{"compound": "PtAg4", "space_group": "Immm", "method": "GGA-PBE", "remark": "doubtful: it includes the strain energy of another functional's geometry", "E_f [eV/atom]": 0.03}
{"compound": "Ti4O5", "space_group": "I4/m", "method": "GFN1-xTB (tight binding)", "volume [Å³ per atom]": 10.0}
{"compound": "CdZnO2", "space_group": "P-4m2", "system": "-1% biaxial strain in the (100) plane", "method": "PBEsol+SOC", "theoretical electronic band gap [eV]": 0.00}
{"compound": "ordered InAs0.5Sb0.5", "space_group": "P-4m2, tetragonal", "system": "ε_biax = -2.25% in the (100) plane, all other strains zero", "method": "r²SCAN", "average nearest-neighbour interatomic distance [Å]": 2.671, "distance from arsenic to the closest atom in its first coordination shell [Å]": 2.636, "distance from As to its farthest first-shell neighbor [Å]": 2.650}
{"compound": "CoNi2PtSi4", "space_group": "Pm, monoclinic", "system": "+1% strain applied along the [001] axis", "method": "r²SCAN", "volume [Å³ per atom]": 12.7}
{"compound": "cubic BaO3Zr", "space_group": "Pm-3m, cubic", "system": "+3% equibiaxial strain in (001)", "method": "RPBE", "remark": "doubtful", "directionally averaged hole effective mass (harmonic mean) [m₀]": 1.377}
{"compound": "AlCV2 MAX phase", "method": "LDA", "volume [Å³ per atom]": 11.4}
{"compound": "AlCrN2Ti4", "space_group": "P-6m2, hexagonal", "system": "+0.5% strain applied along the [0001] axis", "method": "GGA-PBEsol", "volume [Å³ per atom]": 12.5}
{"compound": "FePt3", "space_group": "Pm-3m, cubic", "system": "in the Pt3Sn lattice", "method": "GGA-PBE", "longitudinal sound speed in the polycrystalline material [km s⁻¹]": 3.411, "transverse elastic wave velocity in the polycrystal [km s⁻¹]": 1.790, "θ_D from elastic constants [K]": 233.1}
{"compound": "ordered YTe0.5Se0.5", "space_group": "R-3m, rhombohedral", "method": "GGA-PBE", "electronic density of states near the Fermi level (within about 0.2 eV) [states/eV per atom]": 0.432}
{"compound": "Co2Cu2IrPt", "space_group": "P3m1, trigonal", "system": "+1.5% strain applied along the [0001] axis", "method": "GGA-PBEsol", "magnetic moment [Bohr magnetons per atom]": 0.63}
{"compound": "δ-MoN", "space_group": "P63mc, hexagonal", "method": "GGA-PBE", "volume [Å³ per atom]": 10.1, "expt.": "volume = 10.01 Å³/atom (diffraction)"}
{"compound": "As2B3In2N3", "space_group": "R3m, rhombohedral", "system": "external pressure of 6 GPa", "method": "rVV10", "remark": "doubtful", "electronic density of states near the Fermi level (within about 0.2 eV) [states/eV per atom]": 0.176}
{"compound": "FeGeO3", "space_group": "C2/c, monoclinic", "system": "+3% equibiaxial strain in (001)", "method": "r²SCAN", "magnetic moment [Bohr magnetons per atom]": 0.80}
{"compound": "Al4PAs3", "space_group": "Pmm2", "system": "+3% biaxial strain in the (001) plane", "method": "GGA-PBEsol", "lowest ω_opt(Γ) (< 0 if imaginary) [cm⁻¹]": 89.54}
{"compound": "VWO5", "space_group": "I4mm", "system": "on the lattice of ZrWO5", "method": "GGA-PBEsol", "electronic density of states near the Fermi level (within about 0.2 eV) [states/eV per atom]": 0.419}
{"compound": "LaBiAl2O6", "space_group": "P4/mmm", "method": "LDA", "lowest ω_opt(Γ) (< 0 if imaginary) [cm⁻¹]": -113.1}
{"compound": "Ge2SSe", "system": "sheet, -1% biaxial strain in its plane", "method": "GGA-PBEsol", "directionally averaged hole effective mass (harmonic mean) [m₀]": 0.140, "E(ε) − E(0) [meV atom⁻¹]": 1.979, "mean in-plane 2D stress (positive = tensile) [N/m]": -0.755}
{"compound": "Nb2Ru3Co3", "space_group": "P-4m2", "system": "+0.5% uniaxial strain along [100]", "method": "RPBE", "electronic density of states near the Fermi level (within about 0.2 eV) [states/eV per atom]": 1.080}
{"compound": "CaO6PbSrTi", "space_group": "I-4, tetragonal", "system": "ε_biax = -2.25% in the (001) plane, all other strains zero", "method": "HSE06", "theoretical electronic band gap [eV]": 3.38}
{"compound": "ordered IrGe0.25Si0.75", "space_group": "Pm, monoclinic", "method": "GGA-PBE", "density [g/cm³]": 12.94, "average nearest-neighbour interatomic distance [Å]": 2.438, "a-axis lattice constant [Å]": 5.579, "cell length b [Å]": 3.386, "unit-cell edge length c [Å]": 6.291, "angle β between the conventional lattice vectors a and c [deg]": 90.03}
{"compound": "Ta2Nb3C2N3", "space_group": "Amm2", "method": "LDA", "electronic density of states near the Fermi level (within about 0.2 eV) [states/eV per atom]": 0.471}
{"compound": "SSeSn", "space_group": "P21/m, monoclinic", "method": "B3PW91", "theoretical electronic band gap [eV]": 1.70, "expt.": "SSeSn (alloy, P-3m1): band gap = 1.59 eV (nanostructure, diffuse reflectance)"}
{"compound": "LiSbTe2", "space_group": "R-3m, rhombohedral", "method": "LAK", "remark": "doubtful", "effective mass of electrons [m₀]": 0.23}